Calculated properties

compound & space group & system & theory & calculated energy band gap [eV] & measured \\
\hline
ordered Hg₀.₈Cd₀.₂Se₀.₂Te₀.₈ & R3m & on the lattice of Hg4ZnSeTe4 & GGA-PBEsol & 0.00 & - \\
MoP & P-6m2 & - & rVV10 & 0.00 & band gap 0 eV (a metal, no gap) \\